Computed values

We ran PBE on PbTi2SnS6 (space group P4/mmm) and found that its volume is 22 Å3/atom. When PtS2 (platinum disulphide) (space group P-3m1) is calculated with MACE-MPA-0 (machine-learned potential) (remark: doubtful: it includes the strain energy of another functional's geometry), the heat of formation is -0.3 eV/atom. Experimentally, it has a formation enthalpy of -110.5 kJ/mol (298 K). When an isolated sheet of W2MoTe2SSe3 is calculated with PBE, the harmonic average of the effective mass of holes over crystal directions is 0.548 m0. We ran MACE-MPA-0 (machine-learned potential) on Lu2Si2O7 (lutetium disilicate) (space group Fd-3m) (uniaxial [110] strain of -0.5%) and found that its volume is 10 Å3/atom. When unstrained Lu2Si2O7 (C2/m) is measured, the volume is 12.51 Å³/atom (293 K, diffraction). When Pd2Ni2GeSi3 (space group Pm) (-0.75% biaxial strain in the (010) plane) is calculated with LDA, the electronic DOS in a window of about ±0.2 eV centered on the Fermi energy is 0.241 states/eV per atom, the strain energy per atom is 0.943 meV/atom and the half-trace of the in-plane stress tensor (compression negative) is -1.416 GPa. When MnFeNi2 (space group I-4m2) (uniaxial [100] strain of -1.5%) is calculated with PET-OMat-S (machine-learned potential) (remark: not the ground state), the volume is 11 Å3/atom. We ran RPBE on zinc-blende SiGe (space group F-43m) and found that its shear modulus (VRH average) is 55.89 GPa, its Young's modulus (Voigt–Reuss–Hill average) is 132.5 GPa, its c44 is 67.45 GPa, its polycrystalline Poisson's ratio ν (Hill average) is 0.186 and its empirical Vickers hardness estimate is 8.440 GPa. When an isolated sheet of ZrPbPBr is calculated with SevenNet-l3i5 (machine-learned potential) (remark: doubtful: it relaxed to a cell whose proportions differ from the given one's by over 8%), the heat of formation is -0.8 eV/atom. We ran PBEsol on HfZrGe2Se8 (space group P2) and found that its calculated smallest valence-to-conduction band gap at the same k-point is 0.565 eV. We ran PBEsol on CoFe (space group Cmmm) (at 4 gigapascals) and found that its cell length a is 2.760 Å, its b is 3.954 Å, its c-axis length is 3.918 Å, its mass per unit volume is 8.915 g/cm3, its average distance from each atom to its closest neighbor is 2.396 Å and its shortest Fe–X distance (X in the first shell) is 2.396 Å. In the lab, CoFe (wairauite, Pm-3m) at ambient pressure shows a density of 8.23 g/cm³ (calculated from X-ray cell). We ran PET-MAD-S 1.6 (machine-learned potential) on NaAsNBr (space group R3m) and found that its heat of formation is -0.2 eV/atom. When wurtzite boron monophosphide (space group P6_3mc) is calculated with LDA, the volume is 11 Å3/atom. As measured, BP (F-43m) has a volume of 11.68 Å³/atom (diffraction). We ran rev-vdW-DF2 on Re2S3Se (space group P3m1) (on the lattice of W2S3Se) and found that its average distance from each atom to its closest neighbor is 2.426 Å and its average Re-site bond length (6 nearest neighbors) is 2.446 Å. When C2SiN4 (space group Cc) is calculated with PBE, the shortest N–X distance (X in the first shell) is 1.302 Å and the d_max from N to its first coordination shell is 1.568 Å. When Sn4S7Te (space group R3m) (+2% biaxial strain in the (0001) plane) is calculated with SevenNet-l3i5 (machine-learned potential), the strain energy per atom is 3.455 meV/atom and the half-trace of the in-plane stress tensor (compression negative) is 1.041 GPa. When Cs2GeBrI5 (space group I4mm) is calculated with PET-OMAD-S (machine-learned potential), the heat of formation is -1.0 eV/atom. When LaYCO (space group R3m) is calculated with MACE-MPA-0 (machine-learned potential), the compression modulus is 130 GPa. We ran rev-vdW-DF2 on PbGeS2 (space group Pmc21) and found that its heat of formation is -0.5 eV/atom. When CsBeNiF6 (space group Imma) is calculated with PBE+U, the maximum local spin moment is 2.300 Bohr magnetons. When tiemannite (mercury(II) selenide) (biaxial ε_∥ = -0.75%, (001) plane) is calculated with r2SCAN+SOC, the strain energy per atom is 0.362 meV/atom and the half-trace of the in-plane stress tensor (compression negative) is -0.275 GPa. We ran MACE-MPA-0 (machine-learned potential) on WReS3Se (space group P3m1) (remark: doubtful: it includes the strain energy of another functional's geometry) and found that its heat of formation is -0.5 eV/atom. We ran LDA on PbZrCO (space group P3m1) (remark: doubtful: the gap is so narrow that the bands may be inverted) and found that its electron band mass is 0.64 m0. When Mg2SeSO8 (space group Amm2) is calculated with HSE06, the calculated electronic band gap is 5.7 eV. When PtAl3 (space group R-3m) (keeping the NiAl3 lattice) is calculated with PBE, the electronic DOS in a window of about ±0.2 eV centered on the Fermi energy is 0.312 states/eV per atom and the average Fermi velocity is 7.575 10⁵ m/s.